Calculated properties

Calculations on the (100) surface of Ba2CdTaO6 in Fm-3m with r2SCAN+D3 yield an E_surf of 1.30 J/m^2.
Calculations on the (100) surface of alpha-MnS in Fm-3m with r2SCAN+rVV10 yield an E_surf of 0.61 J/m^2.
With G0W0@r2SCAN, we obtain for RbLi2ErBr4Cl2 in C2 (remark: 4f levels left out) a computed difference between the direct and fundamental G0W0 band gaps without excitonic effects of 0.00 eV.
Calculations on SrTh2B2O8 in R-3m with r2SCAN, of the electrons alone, at long wavelengths yield a Δn of 0.026 and a n of 2.108.
Calculations on CuCd2InS4 in I-4 with r2SCAN+rVV10 yield a volume per atom of 22.9 Å^3/atom.
With r2SCAN+U, we obtain for NiAs2O6 in P-31m a position of the strongest infrared absorption line of 556 cm⁻¹, an IR intensity of the strongest mode of 2814 km/mol per formula unit, a summed intensity of all IR-active modes per unit volume of 68.28 km/mol per Å³, a strength of the most intense infrared absorption line normalised to the summed strength of all lines of 47 % and a maximum phonon frequency ω_max at the Gamma point (no NAC) of 751 cm⁻¹.
When ZrIn2 (I41/amd) is measured, the formation enthalpy is -114.6 kJ/mol, or -0.3959 eV/atom (298 K, drop solution calorimetry in liquid aluminium). Calculations on ZrIn2 in I41/amd with r2SCAN+rVV10 yield a formation enthalpy of -0.42 eV/atom.
With DFT (PBEsol), we obtain for CaGa2O4 in Pnma a compression modulus of 123 GPa.
Calculations on SmMoO3 in Pnma (temperature: 300, mass of: Sm, mass: 247.0) with Boltzmann equation in r2SCAN+U, with Sm's mass set to 247 (remark: without scattering by spins) yield an average lattice thermal conductivity at 300 K (BTE, r2SCAN+U) with the atomic mass of one element changed of 3.72 W/m-K, a lattice thermal conductivity along the most conductive direction at 300 K from the Boltzmann transport equation (r2SCAN+U, atomic mass of one element changed) of 4.43 W/m-K, a smallest principal value of the lattice thermal conductivity tensor at 300 K from the Boltzmann transport equation with r²SCAN+U and a modified mass for one element of 3.21 W/m-K, a κ_L,max/κ_L,min at 300 K with the mass of one element modified (r²SCAN+U, BTE) of 1.38, an average isotopically pure lattice thermal conductivity at 300 K (BTE, r2SCAN+U, atomic mass of one element modified) of 3.80 W/m-K and a r²SCAN+U phonon BTE thermal conductivity in the a direction at 300 K with a modified mass for one atomic species of 3.21 W/m-K.
Calculations on KAl2GeAs in Pnma with HSE06 hybrid DFT yield a computed minimum vertical gap between the valence and conduction bands of 0.41 eV.
Calculations on DyWN3 in Pna2_1 with r2SCAN with independent particles and G0W0's gap, where absorption reaches 1 per μm (remark: by direct transitions alone, 0.20 eV above the indirect gap) yield a photon energy at which the absorption coefficient reaches 1 μm⁻¹ of 2.15 eV.
With r2SCAN meta-GGA, we obtain for Lu2HgS4 in Fd-3m a net spin moment of 0.00 μB/atom.
With HSE06 hybrid DFT, we obtain for V7SbO20 in P1 a computed energy gap of 2.75 eV.
Calculations on TlPdTe in Pnma with r2SCAN meta-GGA yield a volume per atom of 26.8 Å^3/atom.
With r2SCAN+U, we obtain for spinel manganese gallate a net spin moment of 0.00 μB/atom.
Calculations on the (10-10) surface of Li2PtSi3 in P6_3/mmc with r2SCAN meta-GGA yield a work function φ of 3.98 eV.
With r2SCAN+rVV10, we obtain for scandium pyrogermanate in P4_32_12 a calculated density of 4.57 g cm⁻³, a decomposition energy (negative if stable) of 43 meV atom⁻¹ and an E_coh of 6.12 eV/atom.
Calculations on Cs2NiTe2 in Pbam (temperature: 600, bands: hse06, doping: 21) with Boltzmann transport at a constant relaxation time (r2SCAN's bands fitted to HSE06's, with spin-orbit coupling) yield a thermoelectric power for 10²¹ electrons/cm³ at 600 K assuming a constant relaxation time of -157 uV/K, a m*_cond (n-type, n = 10²¹ cm⁻³, T = 600 K) of 1.20 m_e, a complexity factor N_v*K* for n-type doping of 10²¹ carriers/cm³ at 600 K of 4.5, a maximum n-type power factor at 600 K (τ = 10 fs) of 58.9 μW/(cm K²), a best-axis power factor S²σ at optimal electron doping at 600 K for a relaxation time of 10 fs of 173.5 μW/(cm K²) and an n-type PF_best/PF_worst at 600 K and the optimal doping for the best axis of 141.7.
With r2SCAN meta-GGA, we obtain for the (212) surface of WRe in P4/nmm a work function φ of 4.56 eV.
Calculations on 2H-molybdenum diselenide with r2SCAN+rVV10 yield a shear modulus G of 27 GPa and an elastic modulus (E) of 68 GPa.
With r2SCAN+rVV10, we obtain for InSn3GeTe5 in Cm a calculated density of 6.52 g cm⁻³, an E_coh of 3.20 eV/atom and a total DOS at the Fermi energy of 0.242 per eV per atom.
Calculations on CuHg2GaS4 in I-42m (temperature: 300) with r2SCAN meta-GGA yield a lattice thermal conductivity along [001] at 300 K obtained by solving the BTE with r2SCAN force constants of 0.66 W/m-K.
Calculations on TiRu2O6 in P2_12_12 (double counting: following, bands: r2scan, kelvin: 600) with r2SCAN+DMFT at 600 K yield a relative change in ρ at one-tenth of the assumed scattering rate of 52 %.
Calculations on V2CH in P3m1 with DFT (PBEsol) yield a phonon-limited electrical resistivity at 300 K in the lowest-resistivity direction of 9.97 μΩ-cm, a ratio of the largest to the smallest principal resistivity of 1.07, a Ziman resistivity ρ_e-ph at T = 77 K of 0.58 μΩ-cm, a phonon-limited (1/ρ)(dρ/dT) at T = 300 K of 0.471 % per K, a Drude scattering time τ at 300 K of 21.3 fs and a plasma frequency (PBEsol) of 4.70 eV.